Computed values

* Rb₂CuP₃S₉ (P-1, No. 2): HSEsol atomic volume 27.9 Å^3/atom
* LuRu2 (P63/mmc): r²SCAN atomic volume 17.0 Å^3/atom
* TlSe-type KInS₂: r²SCAN atomic volume 25.6 Å^3/atom [expt.: KInS2 (C2/c): volume = 27.91 Å³/atom (diffraction)]
* ThIr₂P₂ (P3₁21, No. 152): r²SCAN atomic volume 18.6 Å^3/atom
* K2CoMnSe4 (C222): r²SCAN atomic volume 25.9 Å^3/atom
* GeN (P-3m1, No. 164): r2SCAN+rVV10 atomic volume 13.5 Å^3/atom
* K₂PdBr₃F₃ (R3m, No. 160): r2SCAN+rVV10 atomic volume 24.3 Å^3/atom
* Lu₂Pd₄ZnSn (I4₁/amd, No. 141): GGA-PBE atomic volume 18.3 Å^3/atom
* CsTl₂BrF₂ (P6₃/mmc, No. 194): r2SCAN+rVV10 atomic volume 26.9 Å^3/atom
* baddeleyite-type LuOF: r2SCAN+rVV10 atomic volume 13.2 Å^3/atom
* elpasolite K₂NaFeF₆: r2SCAN+U atomic volume 14.3 Å^3/atom
* K₂NiVCl₆ (P2₁/c, No. 14): r²SCAN atomic volume 22.8 Å^3/atom